With r2SCAN+D3(BJ), we obtain for Pt$_5$S$_3$Se$_6$Te (P3m1, no. 156) (+2.25% biaxial strain in the (0001) plane, other dimensions held) a nearest-neighbor distance averaged over all atoms of 2.512 Å, a shortest S–neighbor distance in the first coordination shell of 2.466 Å and a largest S–ligand distance in the first coordination shell of 2.489 Å.
With DFT (r2SCAN), we obtain for In$_3$AlGa$_2$As$_3$Sb$_3$ (P31m, no. 157) a Hill shear modulus of 30.51 GPa, a VRH Young's modulus of 77.36 GPa, a single-crystal elastic constant C11 of 100.9 GPa, a single-crystal elastic constant C12 of 38.22 GPa and a single-crystal elastic constant C13 of 25.66 GPa.
Calculations on Hf$_2$TiSiO$_8$ (Cmm2, no. 35) (-3% biaxial strain in the (001) plane) with DFT (PBEsol) (remark: doubtful) yield an electron band mass of 1.65 m_0.
With DFT (PBEsol), we obtain for Y$_4$CuSeS$_2$ (P2/m, no. 10) a density of electronic states g(E) within roughly 0.2 eV on either side of the Fermi level of 0.568 states/eV per atom.
With DFT (r2SCAN), we obtain for Fe (Fm-3m) (spins parallel) (remark: doubtful) a volume of 12 A^3/atom. As measured, Fe (Im-3m) has a volume of 11.78 Å³/atom (diffraction).
Calculations on PbCdSTe (R3m, no. 160) (+3% biaxial strain in the (0001) plane) with MACE-MPA-0 (machine-learned potential) yield a volume of 29 A^3/atom.
Calculations on SbSc$_3$S$_4$Te$_2$ (Cm, no. 8) with hybrid DFT (HSE06) yield a formation energy per atom of -1.3 eV per atom.
With r2SCAN+D3(BJ), we obtain for TiSn$_2$NbSe$_8$ (P3m1, no. 156) a density of electronic states g(E) within roughly 0.4 eV on either side of the Fermi level of 0.282 states/eV per atom.
With hybrid DFT (HSE06), we obtain for PrMo$_2$Si$_2$C (P4/mmm, no. 123) a density of electronic states g(E) within roughly 0.2 eV on either side of the Fermi level of 0.304 states/eV per atom.
With DFT (r2SCAN), we obtain for Mg$_2$CdSe$_2$Te (Cmc2$_1$, no. 36) a harmonic mean of the directional hole effective masses of 0.536 m_0.
Calculations on TiCrAs (P-62m, no. 189) with DFT (LDA) yield a density of electronic states g(E) within roughly 0.2 eV on either side of the Fermi level of 0.627 states/eV per atom.
With MACE-MPA-0 (machine-learned potential), we obtain for Sc6CN2 (C2/m) a Hill shear modulus of 60.40 GPa, a VRH Young's modulus of 149.0 GPa, a Voigt-Reuss-Hill Poisson ratio ν$_{VRH}$ of 0.233, an isotropic aggregate V$_P$ of 7.087 km/s, a polycrystalline transverse sound velocity of 4.181 km/s and a Θ$_D$ (elastic) of 541.3 K.
Calculations on cubic URb2Br6 (Fm-3m) with TM yield a magnetic moment of 0.2 μB/atom.
With optB88-vdW, we obtain for CaLaN (P4/nmm, no. 129) (remark: without LO-TO splitting) an ω$_{max}$(Γ) of 408 cm⁻¹.
Calculations on MnAgIn$_2$Te$_4$ (I-42m, no. 121) with DFT (PBEsol) yield a lattice constant a of 6.486 Å, a lattice parameter c of 12.53 Å, a density of 5.689 g cm⁻³, a nearest-neighbor distance averaged over all atoms of 2.706 Å, a shortest In–neighbor distance in the first coordination shell of 2.869 Å and a largest In–ligand distance in the first coordination shell of 2.869 Å.
With HSE06+D3, we obtain for MoCl$_6$ (P-31m, no. 162) an electron band mass of 1.25 m_0.